DFT results

When GaSb3Se4Te2 (#160) (lattice fixed to that of ScSb3Se4Te2) is calculated with DFT-LDA, the calculated Eg is 0.00 eV.
When MgCdSSe (Pmm2) (-1% uniaxial strain along [010]) is calculated with DFT (PBE), the calculated Eg is 1.68 eV.
We ran DFT (PBE) on Pb3C2Ge (#156) ((0001) plane strained biaxially by -0.75%) and found that its calculated Eg is 0.00 eV.
When GeSiCSn (#8) (at p = 20 GPa) is calculated with AM05, the calculated Eg is 0.00 eV.
When HfMoN2 (#187) (lattice fixed to that of HfZrN2) is calculated with RPBE, the calculated Eg is 0.00 eV.
When Na4Mn4PAs3 (#25) is calculated with DFT (PBEsol), the calculated Eg is 0.00 eV.
When Ru9Rh (#187) is calculated with DFT (PBEsol), the calculated Eg is 0.00 eV.
We ran HSE03 on BaCaTi2O6 (P4mm) (on the lattice of BaSrTi2O6) and found that its calculated Eg is 3.20 eV.
We ran HSE06@PBE on CdZn3O4 (Amm2) and found that its calculated Eg is 1.75 eV. When CdZn3O4 (alloy, P63mc) is measured, the band gap is 2.46 eV (film, near-band-edge luminescence).
We ran HSE06@PBE on Ga2B2N3P (#25) and found that its calculated Eg is 2.29 eV.
We ran GW (G₀W₀@PBE) on B4 magnesia and found that its calculated Eg is 5.71 eV. Measurements on MgO (rock-salt, Fm-3m) find a band gap of 7.8 eV (approximate).
When ordered ZnS0.25Se0.75 (#6) is calculated with PBE0@PBE, the calculated Eg is 3.30 eV.
When SiC (P-6m2) is calculated with HSE06@PBE, the calculated Eg is 1.44 eV. Experimentally, SiC (6H, P63mc) has a band gap of 2.86 eV (300 K).
When B2NAs (#187) is calculated with mBJ, the calculated Eg is 0.69 eV.
We ran GW (G₀W₀@PBE) on cadmium telluride and found that its calculated Eg is 1.15 eV. When it is measured, the band gap is 1.44 eV (cubic, direct).
We ran AM05 on AuGaSTe (#160) and found that its calculated Eg is 0.00 eV.
We ran rev-vdW-DF2 on SnPtSe4 (#10) and found that its calculated Eg is 0.00 eV.
We ran DFT (PBE) on ordered Mg0.5Zn0.5S (#156) and found that its calculated Eg is 2.38 eV.
When zinc telluride is calculated with HSE06@PBE, the calculated Eg is 2.19 eV. As measured, it has a band gap of 2.25 eV (sphalerite, at Γ).
When silicon dioxide (#180) (uniaxial [0001] strain of -1.5%) is calculated with DFT-LDA, the calculated Eg is 5.88 eV. Experiment gives unstrained SiO2 (phase not stated) a band gap of 9.0 eV (indirect).
When MgPbSSe (#156) (lattice fixed to that of MgCdSSe) is calculated with DFT (PBEsol), the calculated Eg is 0.46 eV.
We ran vdW-DF-cx on Zr10AlIn6Sn (#162) (lattice fixed to that of Zr10AlPb6Sn) and found that its calculated Eg is 0.00 eV.
When Mg3Zn2CdS3Se3 (P31m) is calculated with r2SCAN+D4, the calculated Eg is 2.41 eV.
We ran r2SCAN+rVV10 on CuAuClI (#25) and found that its calculated Eg is 0.22 eV.